CsKH₂S₂ in Pm, monoclinic, (100)-plane biaxial strain: +1%; r2SCAN; volume: 28 Å³ per atom
In₂N (indium nitride) in R-3m, rhombohedral; PBEsol; volume: 17 Å³ per atom
CaO₂ (calcium oxide) in C2/c, monoclinic, (001)-plane biaxial strain: -3%; r2SCAN (remark: without LO-TO splitting); highest zone-center phonon frequency: 912 cm⁻¹
K2MgZnAs2 in P-4m2; PBEsol (remark: doubtful); static dielectric constant: 15
Pt-Ni compound PtNi₅ in P-6m2, hexagonal, (0001)-plane biaxial strain: -1.5%; HSE06 (remark: doubtful: the run may have ended in a false, metastable or unconverged electronic or spin state); lowest optical phonon at the zone centre (negative if imaginary): -91.37 cm⁻¹
AlB2-type MgB₂; r2SCAN; volume: 10 Å³ per atom [experiment: volume = 9.68 Å³/atom (diffraction)]
Au in Fm-3m, +1.5% uniaxial strain along [111], other dimensions held; r2SCAN; density of states within about 0.2 eV of the Fermi level: 0.273 states/eV per atom; mean Fermi velocity: 14.20 10⁵ m/s; Drude plasma energy (mean over directions): 9.114 eV; Drude plasma energy (in the basal plane): 9.135 eV; Drude plasma energy (along c): 9.073 eV; resistivity times mean free path, ρλ (mean over directions): 8.535 10⁻¹⁶ Ω m² [experiment: unstrained Au (Fm-3m): plasma energy = 9.03 eV (Drude fit by eye to infrared optical constants), plasma energy = 9.03 eV, plasma energy = 9.06 eV (Drude fit to measured dielectric function)]
La-Ag-Mg-Al compound LaAgMgAl₄ in P4/mmm, tetragonal; PET-OMAD-S (machine-learned potential); bulk modulus: 65 GPa
ordered CdS₀.₄Te₀.₆ in Imm2, orthorhombic; Stillinger-Weber (force field); lowest optical phonon at the zone centre (negative if imaginary): 51.32 cm⁻¹
Ag-Pd compound AgPd in P4/mmm, tetragonal, 3/3 superlattice; HSE06; density of states within about 0.4 eV of the Fermi level: 0.592 states/eV per atom
AgBiSTe in R3m, rhombohedral; HSE06; theoretical smallest direct gap: 1.723 eV
YGe2 in P6/mmm, on the lattice of YSi2; HSE06 (remark: without LO-TO splitting); highest zone-center phonon frequency: 294 cm⁻¹
AgCuBi₂Se₄ (silver copper bismuth selenide) in I-4, tetragonal, pressure: 4 GPa; PET-OMAD-S+D3(BJ) (machine-learned potential) (remark: without LO-TO splitting); highest zone-center phonon frequency: 253 cm⁻¹
matlockite-type BiOBr; PBEsol; density: 7.996 g/cm³; mean distance to the nearest neighbour: 2.602 Å; lattice constant a: 3.905 Å; lattice constant c: 8.304 Å; mean distance from the Bi site to its 4 nearest neighbours: 2.321 Å [experiment: density = 8.08 g/cm³ (tetragonal, 298 K), a = 3.916, c = 8.077 Å (PbFCl type)]
Cu₂CdGeSe₂S₂ in P1, triclinic; HSE06; theoretical smallest direct gap: 1.359 eV
Sr₂OsRuFe₂Si₄ in C222, orthorhombic; LDA (remark: not the ground state; doubtful: it includes the strain energy of another functional's geometry); formation energy: -0.5 eV per atom
CsRb₂ReO₄ (cesium rubidium rhenium oxide) in I-4, tetragonal, (001)-plane biaxial strain: +0.8%; PBEsol; energy relative to the unstrained cell: 0.436 meV/atom; mean in-plane stress, positive in tension: 0.394 GPa
Pt2NiZn in Cmmm; PBEsol (remark: without LO-TO splitting); highest zone-center phonon frequency: 244 cm⁻¹
LiFe2IO6 in R3; PBEsol; elastic Debye temperature: 321.6 K
ordered MoS₀.₅Te₁.₅ in P-3m1, trigonal, (0001)-plane biaxial strain: -1%; LDA; volume: 22 Å³ per atom
ScCuSnS₃ (scandium copper tin sulfide) in P2₁/m, monoclinic; SevenNet-l3i5 (machine-learned potential); lowest optical phonon at the zone centre (negative if imaginary): 42.36 cm⁻¹
Mn-Ir compound MnIr₅ in P2/m, monoclinic; r²SCAN+SOC; density of states within about 0.4 eV of the Fermi level: 0.861 states/eV per atom; largest spin moment on one atom: 3.415 μB; largest orbital moment on one atom, in size: 0.086 μB
BiAs2PS6 in Pm; GLLB-SC; theoretical band gap: 1.4 eV
CdGaAlSeS₂Te in P1, triclinic; r2SCAN; formation energy: -0.8 eV per atom
antiferroelectric KCN; HSE06; volume: 23 Å³ per atom
ZnSc₄P₄S in R3m, rhombohedral; PBEsol; mean electron effective mass: 3.60 electron masses
Sr₂RuRhFe₂Si₄ in C222, orthorhombic; PBEsol+DMFT; largest lasting moment of a d shell in the paramagnet: 0.435 μB; largest instantaneous moment of a d shell: 1.763 μB; mass enhancement of the quasiparticles: 1.375
Zn₂Ga₂O₅ (zinc gallium oxide) in R3m, rhombohedral, (10-10)-plane biaxial strain: +1.5%; r2SCAN; energy relative to the unstrained cell: 3.516 meV/atom; mean in-plane stress, positive in tension: 3.445 GPa
CsKCd₂AsP in C2/m, monoclinic; HISS; hole mass (harmonic mean over directions): 0.154 m_e; energy of mixing from CsKCd2P2 and CsKCd2As2 in the P-3m1 structure: 1.540 meV/atom
CdSn₂Se₂Te in P3m1, trigonal; PET-OMAD-S (machine-learned potential); bulk modulus: 44 GPa
Nb-Cr-Mn compound Nb₂CrMn in Fm-3m, cubic, under uniaxial strain of +2% in the [001] direction, other dimensions fixed; PBEsol; lowest optical phonon at the zone centre (negative if imaginary): 219.1 cm⁻¹
Li2AgBiS4 in I-42m; r2SCAN (remark: doubtful); static dielectric constant: 12